DFT results

formula; space group; case; functional; remark; result; observed
orthorhombic ordered In0.5Al0.5N; Pna21; -; DFT-PBEsol; -; mean atomic volume 12.7 A^3/atom; -
monoclinic ordered Mg0.375Zn0.625O; Cm; -1.5% biaxial strain in the (100) plane; DFT-PBEsol; -; "orientationally averaged effective hole mass (harmonic average) 0.701 m_0; strain-induced change in total energy 3.681 meV/atom; half-trace of the in-plane stress tensor (compression negative) -3.203 GPa"; -
trigonal HfMo5CN5; P3m1; -4.5% biaxial strain in the (11-20) plane; PET-OMAD-S (machine-learned potential); -; "strain-induced change in total energy 83.24 meV/atom; half-trace of the in-plane stress tensor (compression negative) -30.16 GPa"; -
ZrTa2Nb3N6; Cm; -; DFT-PBEsol; -; mean atomic volume 10.6 A^3/atom; -
tetragonal MnPtAs; P42/mmc; -; rev-vdW-DF2; -; net magnetization 1.45 μB/atom; -
TiRuO4; P21/c; -; DFT-PBE; -; "a 4.901 Å; unit cell dimension b 4.880 Å; unit-cell parameter c 4.922 Å; mass per unit volume 6.009 g/cm3; mean nearest-neighbour (NN) spacing 1.986 Å; lattice angle β of the conventional cell 91.26 deg"; -
BaCdPF; P4/nmm; +3% biaxial strain in the (001) plane; DFT (LDA); doubtful; "relative permittivity εr (electronic contribution, averaged over directions) 7.944; directionally averaged long-wavelength refractive index 2.819"; -
MgCdAs2O7; C2; -; DFT-PBEsol; -; average electron effective mass 0.33 m_0; -
rhombohedral ordered In0.4Ga0.6As; R3m; -; DFT (r2SCAN); -; calculated electronic band gap 0.19 eV; In0.4Ga0.6As (alloy, F-43m): band gap = 0.9 eV (polycrystal, direct, n-type, extrapolated to 0 K, optical absorption)
ZrHfO4; Cmmm; -; DFT-PBE; -; Debye temperature derived from elastic moduli 526.8 K; -
In2Ga3Al3N8; Pm; Pm order with 43% unlike pairs; DFT (r2SCAN); -; configurational energy relative to the ordered Pm structure containing 60% unlike pairs 4.012 meV/atom; -
tetragonal ordered Sn0.5Ge1.5Pb; I-4m2; -; DFT-PBEsol; -; mean atomic volume 30.6 A^3/atom; -
wurtzite gallium(III) antimonide; P63mc; -; DFT-PBE; without LO-TO splitting; highest-frequency Γ mode without LO–TO splitting 213 cm^-1; GaSb (zinc blende, F-43m): highest zone-centre phonon = 225.6 cm⁻¹ (Raman scattering)
monoclinic ordered Rb0.5Na0.5BiO2; C2; -; DFT-PBE; -; mean atomic volume 21.6 A^3/atom; -
roquesite (copper indium disulfide); -; -1% biaxial strain in the (001) plane; DFT-PBE; -; "a 5.524 Å; unit-cell parameter c 11.38 Å; mass per unit volume 4.637 g/cm3; mean nearest-neighbour (NN) spacing 2.375 Å; minimum first-shell coordination distance d_min of Cu 2.329 Å; largest Cu–ligand distance in the first coordination shell 2.329 Å"; "unstrained CuInS2 (tetragonal, I-42d): density = 4.73 g/cm³; unstrained CuInS2 (I-42d): a = 5.523, c = 11.133 Å (diffraction)"
SnGe3Si2N8; Pm; -; AM05; -; average electron effective mass 0.34 m_0; -